Simulation summary

| formula | symmetry | case | observed | method | result |
|---|---|---|---|---|---|
| LiCuI2 | Pmn21 | - | - | PET-OMAD-S (machine-learned potential) | G_VRH 8.84 GPa; E_VRH 23.78 GPa |
| CaZn2Sb2 | P-3m1, trigonal | at p = 2 GPa | CaZn2Sb2 (P-3m1) at ambient pressure: a = 4.441 Å | r2SCAN meta-GGA | a 4.395 angstrom; cell parameter along the c axis 7.357 angstrom; crystallographic density Dx 5.591 g/cc; average nearest-neighbor distance ⟨dNN⟩ 2.767 angstrom; distance from antimony to the closest atom in its first coordination shell 2.668 angstrom; longest center-to-vertex distance in the Sb coordination polyhedron 2.755 angstrom |
| Tl3AsSe2S | Cm, monoclinic | - | - | DFT (PBE) | hole effective mass mh* harmonically averaged over directions 0.457 m₀ |
| ordered W0.5Mo0.5Te2 | P-6m2, hexagonal | - | - | rVV10 | G_VRH 27.04 GPa; E_VRH 66.28 GPa; elastic modulus C11 116.0 GPa; elastic modulus C12 28.56 GPa; elastic modulus C13 14.14 GPa |